RbKTeO3 (space group P-3)
functional: DFT (r2SCAN)
volume per atom: 21.3 Å^3/atom

Li4GaGe (space group Amm2)
functional: DFT (r2SCAN)
net magnetization: 0.00 μB per atom

Pb2SeS (space group No. 166)
functional: r2SCAN+rVV10
volume per atom: 27.6 Å^3/atom

(10-10)-oriented IrZn surface (space group No. 187)
functional: DFT (r2SCAN)
surface energy γ: 1.72 J m⁻²

BaAgSeF (space group P4/nmm), (101) surface
functional: DFT (r2SCAN)
surface energy γ: 0.57 J m⁻²

LaYCu3 (space group Cmcm)
functional: DFT (r2SCAN)
volume per atom: 21.1 Å^3/atom

Pb24O47(OH) (space group Pm), no spin
functional: DFT (r2SCAN)
mass per unit volume: 9.34 g cm⁻³
cohesive energy (E_coh): 3.81 eV per atom
density of states at the Fermi level: 0.022 per eV per atom

double perovskite barium magnesium tungstate
functional: derived from a search for surface states (r2SCAN)
remark: may differ on a face or cut of like energy
fraction of the bulk semilocal band gap retained at the surface: 87 %

Ba2Ti11O24 (space group No. 1)
functional: DFT (r2SCAN)
net magnetization: 0.00 μB per atom

ZnAl2GeN4 (space group No. 31)
functional: hybrid DFT (HSE06)
volume per atom: 10.9 Å^3/atom

YCuSb2 (space group P4/nmm), (001) surface
functional: DFT (r2SCAN)
surface energy γ: 0.69 J m⁻²

Th4PdAg (space group No. 97), H_i center
functional: DFT (r2SCAN)
H binding energy (one added atom): 0.61 eV
relaxation volume Ω_rel of an interstitial hydrogen atom: 3.2 Å^3
net cell magnetic moment change ΔM for one added H atom: 0.00 μ_B

Zr5BN4 (space group No. 87), germanium dissolved at low concentration
functional: DFT (r2SCAN)
enthalpy of solution of Ge: 1.76 eV
germanium solution energy E_sol at saturation: 3.67 eV
change in crystal volume on incorporating a single germanium impurity: 15.7 Å^3

NiAuIn (space group P63/mmc)
functional: DFT (r2SCAN)
volume per atom: 16.0 Å^3/atom

SrAu2Al3 (space group No. 12)
functional: DFT (r2SCAN)
mass per unit volume: 7.67 g cm⁻³
energy relative to competing phases: 25 meV per atom
cohesive energy (E_coh): 3.84 eV per atom
density of states at the Fermi level: 0.37 per eV per atom

Mg4VO5 (space group R-3m)
functional: r2SCAN+rVV10
computed band gap Eg: 2.00 eV

MgHg2CdS4 (space group No. 121), Cu_i center
functional: a hydrogen-like model (on r2SCAN+rVV10's band mass)
remark: a hydrogen-like estimate
donor ionisation energy (EC − ED): 0.01 eV
energy separation between the deepest defect level and the nearest band edge: 0.01 eV

Ba2Zn4SnSi3 (space group P4mm)
functional: DFT (r2SCAN)
volume per atom: 21.8 Å^3/atom

VNiAs (space group No. 62)
functional: DFT (r2SCAN)
computed band gap Eg: 0.00 eV

(101)-oriented CaPt4Si2 surface (space group No. 62)
functional: DFT (r2SCAN)
surface energy γ: 1.17 J m⁻²

CuGa5Se8 (space group P-42m), (001) surface
functional: r2SCAN+rVV10
remark: may be polar
surface energy γ: 0.54 J m⁻²

SrCoRuO5 (space group No. 15)
functional: hybrid DFT (HSE06)
volume per atom: 12.8 Å^3/atom

(0001)-oriented Ca6Co6IBr2 surface (space group No. 187)
functional: DFT (r2SCAN)
surface energy γ: 0.29 J m⁻²

Hf14ZrOsO32 (space group P1)
functional: DFT (r2SCAN)
net magnetization: 0.00 μB per atom

Zr2MoO6 (space group No. 2)
functional: hybrid DFT (HSE06)
computed smallest direct band-gap energy Eg,dir: 1.88 eV
mass per unit volume: 6.17 g cm⁻³

Pt2CdH2 (space group No. 139)
functional: DFT (r2SCAN)
heat of formation: -0.02 eV per atom

K2NaAlAs2 (space group Ibam)
functional: DFT (r2SCAN)
bulk elastic modulus: 25 GPa

CrGa4 (space group Im-3m), (110) surface, no spin
functional: DFT (r2SCAN)
surface energy γ: 1.59 J m⁻²

YMoB4 (space group No. 55)
functional: r2SCAN+rVV10
volume per atom: 10.6 Å^3/atom
measured: volume 10.51 Å³/atom (diffraction)

Bi3NbO7 (space group No. 20)
functional: hybrid DFT (HSE06)
minimum vertical separation between the two lowest conduction bands near the CBM (HSE06, up to 5 eV): 0.17 eV

cubic indium germanate
functional: r2SCAN+rVV10
bulk elastic modulus: 234 GPa

(100)-oriented Mn6FeSnN2 surface (space group No. 225)
functional: DFT (r2SCAN)
remark: on the Mn2FeSn side of (100), next to Fe
r²SCAN barrier height ΔE‡ for dissociating adsorbed H2: 0.03 eV
DFT-r2SCAN transition-state energy for bond cleavage in H2: -0.33 eV